Computed values

## SnSTe (P3m1), isolated sheet, 1 layer
r2SCAN+rVV10 results
remark: doubtful
work function: 5.68 eV

## Pt, (111) facet, 6.9 Å film
PBE results
work function: 5.81 eV
measured: work function 5.7 eV (fcc, (111) face)